Computed values

formula	space group	system	functional	remark	result	expt.
ordered Sn1.5Ge0.5SiN4	Pm	+0.75% biaxial strain in the (010) plane	PBEsol	-	total energy per atom referenced to zero strain 1.378 meV per atom; mean biaxial stress (tension positive) 2.345 GPa	-
AlB2-type HfB2	P6/mmm	-1.6% uniaxial strain along [0001]	r2SCAN	-	mean lateral strain ε_lat 0.303 %	-
Li4SrSe2Br2	P4/mmm	+1.5% uniaxial strain along [110], other dimensions held	PW91	-	computed lowest direct bandgap 2.760 eV	-
NbFeSb half-Heusler	-	-	r2SCAN+rVV10	-	computed energy gap 0.75 eV	band gap = 0.41 eV (room-temperature FTIR reflectance)
MgCd2Zn3O6	C222	-	SevenNet-0 (machine-learned potential)	without LO-TO splitting	highest phonon wavenumber at q = 0 (without LO–TO splitting) 509 cm^-1	-
Co6HfZr2Si6	C2/m	+2% biaxial strain in the (100) plane	PBE	-	DOS near E_F (about ±0.4 eV) 0.658 states/eV per atom; total energy per atom referenced to zero strain 10.67 meV per atom; mean biaxial stress (tension positive) 5.868 GPa	-
SnPbS4	P3m1	-	GW (G0W0 from PBE)	-	computed energy gap 0.90 eV	-
M'-YTaO4	-	+3% biaxial strain in the (100) plane, other dimensions held	HSE06@PBE	-	computed energy gap 6.00 eV	YTaO4 (P2/c): optical gap = 5.1 eV (at an unstated temperature, from absorption and luminescence, on a powder)